First-principles data

Formula	Symmetry	Case	Functional	Remark	Result	measured
LaGaSe2	Cmcm	-	r²SCAN	-	lattice parameter a 4.181 Å; b lattice parameter 24.99 Å; c lattice constant 4.228 Å; density ρ 5.513 g/cm^3; avg. NN distance r_NN 2.777 Å; minimum distance between any two atoms 2.436 Å	-
MgScZr2C	P4/mmm	O substituting for C, 1 in 6	r²SCAN	-	lattice parameter a 4.591 Å; c lattice constant 4.548 Å; mean dopant–neighbour distance over the 6 closest atoms 2.300 Å; change in cell volume per atom -1.266 %	-
Ge4Se3Te	P21/m	-	r2SCAN+rVV10	doubtful: two programs disagree under rev-vdW-DF2	lattice parameter a 9.128 Å; b lattice parameter 3.891 Å	-
Au2BaS4Sn	I222, orthorhombic	chlorine-on-sulfur substitution, on 1 of 16 sublattice sites	r²SCAN	-	lattice parameter a 6.654 Å; b lattice parameter 7.923 Å; c lattice constant 8.237 Å; mean dopant–neighbour distance over the 2 closest atoms 2.698 Å; change in cell volume per atom 1.277 %	-
cubic perovskite cesium strontium fluoride	-	-	r²SCAN	-	lattice parameter a 4.764 Å	a = 4.75 Å
IrV7	Im-3m, cubic	-	r²SCAN	-	lattice parameter a 5.958 Å; density ρ 8.618 g/cm^3; avg. NN distance r_NN 2.580 Å; average nearest-neighbor distance around Ir (CN = 8) 2.580 Å	-
niobium monosulfide	P3m1, trigonal	silicon-on-niobium substitution, on 1 of 18 sublattice sites	r²SCAN	-	lattice parameter a 3.311 Å; c lattice constant 3.320 Å; mean dopant–neighbour distance over the 6 closest atoms 2.582 Å; change in cell volume per atom 0.796 %	-
Gd2Nb2O7P	P1, triclinic	pair in the close arrangement	PBEsol	-	lattice parameter a 6.919 Å; b lattice parameter 6.870 Å; c lattice constant 7.465 Å; minimum P–P separation 2.124 Å	-
As2Se3	C2/m	-	r2SCAN+rVV10	-	lattice parameter a 13.68 Å; b lattice parameter 3.733 Å; c lattice constant 9.498 Å	a = 13.37, b = 3.73, c = 9.31 Å (powder, diffraction, on the paper's own axes)
Zr6CO	R32	-	r²SCAN	-	lattice parameter a 5.694 Å; c lattice constant 31.76 Å	-
D019 Co3W	-	iridium-on-tungsten substitution, on 1 of 6 sublattice sites	PBEsol	-	lattice parameter a 5.047 Å; c lattice constant 4.044 Å; mean dopant–neighbour distance over the 12 closest atoms 2.509 Å; change in cell volume per atom 0.011 %	-
epsilon-indium monoselenide	-	tellurium-on-selenium substitution (site 1 of 2), on 1 of 16 sublattice sites	r2SCAN+D3(BJ)	-	lattice parameter a 4.041 Å; c lattice constant 16.99 Å; mean dopant–neighbour distance over the 3 closest atoms 2.801 Å; change in cell volume per atom 1.542 %	-
AlFe2GaIr4	P4/mmm, tetragonal	ruthenium-on-iridium substitution, on 1 of 16 sublattice sites	PBEsol	-	lattice parameter a 4.225 Å; c lattice constant 5.978 Å; mean dopant–neighbour distance over the 8 closest atoms 2.568 Å; change in cell volume per atom -0.155 %	-
Fe2Si4Zr3	C2/m, monoclinic	hafnium-on-zirconium substitution (13-fold site), on 1 of 9 sublattice sites	r²SCAN	-	lattice parameter a 9.858 Å; b lattice parameter 3.912 Å; c lattice constant 7.522 Å; mean dopant–neighbour distance over the 13 closest atoms 2.853 Å; change in cell volume per atom -0.331 %	-
As4SSc5	I4/m, tetragonal	tin-on-arsenic substitution, on 1 of 16 sublattice sites	r²SCAN	-	lattice parameter a 8.611 Å; c lattice constant 5.452 Å; mean dopant–neighbour distance over the 6 closest atoms 2.809 Å; change in cell volume per atom 1.264 %	-
L12 Ni3Sn	-	titanium-on-tin substitution, 25% Ti-doped	r²SCAN	-	lattice parameter a 3.660 Å; mean dopant–neighbour distance over the 12 closest atoms 2.544 Å; change in cell volume per atom -2.300 %	-